Simulation summary

formula	symmetry	case	theory	remark	atomic volume [Å^3/atom]	lab value
BaAu2AlGa	Pmm2	superlattice with 1/1 periodicity	DFT (PBEsol)	-	22.1	-
Zr2Ti2TeSSe6	Pm	superlattice with 2/2 periodicity	rev-vdW-DF2	-	24.3	-
Pd2B	Pnnm	-	DFT (PBEsol)	-	12.4	volume 12.47 Å³/atom (diffraction)
BaCaPb	Pnma	-	DFT (PBEsol)	-	37.5	-
ordered Zn0.5Cd0.5Se	R3m	superlattice with 1/1 periodicity	r2SCAN meta-GGA	-	25.6	-
BeMg2SSe2	Imm2	-	HSE06 hybrid DFT	-	21.7	-
Ta2Mo3W3	Pmmm	1 + 1 superlattice	DFT (PBEsol)	-	15.9	-
Co2InS2	I4/mmm	-	DFT (PBEsol)	-	16.5	-
Ti2TaMoCu2	P4mm	superlattice with 1/1 periodicity	r2SCAN+SOC	-	14.9	-
B2 IrAl	Pm-3m	-	DFT (PBEsol)	-	13.4	-
HfZrTiN	Cm	superlattice with 1/1 periodicity	r2SCAN meta-GGA	-	16.4	-
MgZnC	F-43m	1 + 1 superlattice	SevenNet-l3i5 (machine-learned potential)	-	12.1	-
Cr2HfZrTa2C6	Pmn21	2 + 2 superlattice	DFT (PBEsol)	not the ground state	10.8	-
BaSrMg2Co2Ga4	P4/mmm	superlattice with 1/1 periodicity	r2SCAN meta-GGA	-	21.1	-
Hf2Zr2C3S	Cmmm	superlattice with 1/1 periodicity	r2SCAN meta-GGA	-	13.9	-
ordered Hf1.5Ti1.5Au	Pmma	superlattice with 2/2 periodicity	DFT (PBEsol)	-	18.3	-